Simulation summary

Compound; Space group; System; Theory; Remark; Result; experimental value
perovskite ZnKF3; Pm-3m; -; DFT (PBEsol); without LO-TO splitting; highest zone-center phonon 422 cm-1; highest zone-centre phonon 408.1 cm⁻¹ (single crystal, infrared reflectivity at room temperature)
CuAu I; -; -; MACE-MPA-0 (machine-learned potential); without LO-TO splitting; highest zone-center phonon 186 cm-1; -
α-Ca; -; -; PET-OMAD-S (machine-learned potential); -; "longitudinal speed of sound in a polycrystal 4.186 km/s; transverse speed of sound in a polycrystal 2.250 km/s; elastic Debye temperature 217.8 K"; longitudinal speed of sound 4.18 km/s (α (Cu type, fcc)), transverse speed of sound 2210 m/s (α (Cu type, fcc)), Debye temperature 220 K (calorimetric, from specific heat between 1/3 and 2/3 of theta)
α-Mg; -; at 1 gigapascals; DFT-LDA; doubtful; density of states within about 0.2 eV of the Fermi level 0.348 states/eV per atom; -